Experiment gives GaNi3 (Pm-3m) a C12 of 123.2 GPa (rectangular parallelepiped resonance) and a C44 of 107.5 GPa (rectangular parallelepiped resonance). Calculations on the Ga-Ni compound GaNi3 (Pm-3m, No. 221) with r2SCAN+rVV10 yield a second-order elastic constant C12 of 172.6 GPa, a second-order elastic constant C44 of 136.3 GPa, a maximum spin magnetic moment on a single atom of 0.341 μ_B, a VRH Poisson's ratio of 0.307, a longitudinal wave velocity of the polycrystalline aggregate of 5.948 km s⁻¹ and a speed of sound (shear waves, polycrystal) of 3.141 km s⁻¹.
When Co (Fm-3m) is measured, the C12 is 160 GPa (298 K), the C44 is 92 GPa (298 K) and the Debye temperature is 410 K (cubic). When Co (P63/mmc) is measured, the transverse speed of sound is 3000 m/s, or 3 km/s. When Co (cubic close-packed (fcc), nanocrystalline, Fm-3m) is measured, the ordered moment is 1.8 μB (film, 21.6 nm, for Co, 300 K, SQUID magnetometry). Calculations on Co (Fm-3m, No. 225) with DFT (PBE) yield a second-order elastic constant C12 of 170.5 GPa, a second-order elastic constant C44 of 142.8 GPa, a maximum spin magnetic moment on a single atom of 1.680 μ_B, a speed of sound (shear waves, polycrystal) of 3.355 km s⁻¹ and a ΘD (elastic) of 502.8 K.
When FeO (Fm-3m) is measured, the ordered moment is 4.03 μB (for Fe, for the composition Fe₀.₉₉O, at 8 K, by neutron diffraction, on a powder). When unstrained FeO (rock salt, Fm-3m) is measured, the longitudinal speed of sound is 6.35 km/s (polycrystal) and the transverse speed of sound is 3.06 km/s (polycrystal). With DFT-LDA, we obtain for zinc-blende FeO (cell parameters taken from ZnO) a second-order elastic constant C12 of 153.8 GPa, a second-order elastic constant C44 of 3.27 GPa, a maximum spin magnetic moment on a single atom of 3.656 μ_B, a VRH Poisson's ratio of 0.479, a longitudinal wave velocity of the polycrystalline aggregate of 5.814 km s⁻¹ and a speed of sound (shear waves, polycrystal) of 1.166 km s⁻¹.
With DFT (PBEsol), we obtain for PbFeO2 (lead iron oxide) (P4/mmm, No. 123) a second-order elastic constant C12 of 116.3 GPa, a second-order elastic constant C13 of 83.57 GPa, a second-order elastic constant C33 of 202.5 GPa, a second-order elastic constant C44 of 32.71 GPa and a maximum spin magnetic moment on a single atom of 3.356 μ_B.
Calculations on the Ti-Co-Hg compound TiCo2Hg (Fm-3m, No. 225) (cell parameters taken from TiCo2Sn) with DFT (r2SCAN) (remark: doubtful) yield a second-order elastic constant C12 of 129.4 GPa, a second-order elastic constant C44 of 95.33 GPa, a maximum spin magnetic moment on a single atom of 1.504 μ_B, a VRH Poisson's ratio of 0.317, a longitudinal wave velocity of the polycrystalline aggregate of 4.659 km s⁻¹ and a speed of sound (shear waves, polycrystal) of 2.413 km s⁻¹.
Experiment gives HfN (Fm-3m) a C12 of 119 GPa (rock salt) and a C44 of 150 GPa (295 K, neutron scattering). With DFT (PBEsol), we obtain for rock-salt HfN a second-order elastic constant C12 of 254.1 GPa, a second-order elastic constant C13 of 109.6 GPa, a second-order elastic constant C33 of 652.9 GPa and a second-order elastic constant C44 of 122.8 GPa.
When Fe (Im-3m) is measured, the C12 is 141 GPa (α, single crystal), the C44 is 117 GPa (bcc) and the ordered moment is 2.18 μB (for Fe, spin moment, 3d plus 4s, neutron diffraction). With LAK, we obtain for bcc Fe (Im-3m) a second-order elastic constant C12 of 133.2 GPa, a second-order elastic constant C44 of 106.2 GPa and a maximum spin magnetic moment on a single atom of 2.899 μ_B.
When MnCo2Si (Fm-3m) is measured, the ordered moment is 3.57 μB (Heusler, for Mn). Calculations on Heusler MnCo2Si with DFT (r2SCAN) yield a second-order elastic constant C12 of 178.2 GPa, a second-order elastic constant C44 of 166.1 GPa, a maximum spin magnetic moment on a single atom of 3.166 μ_B, a VRH Poisson's ratio of 0.270, a longitudinal wave velocity of the polycrystalline aggregate of 7.305 km s⁻¹ and a speed of sound (shear waves, polycrystal) of 4.101 km s⁻¹.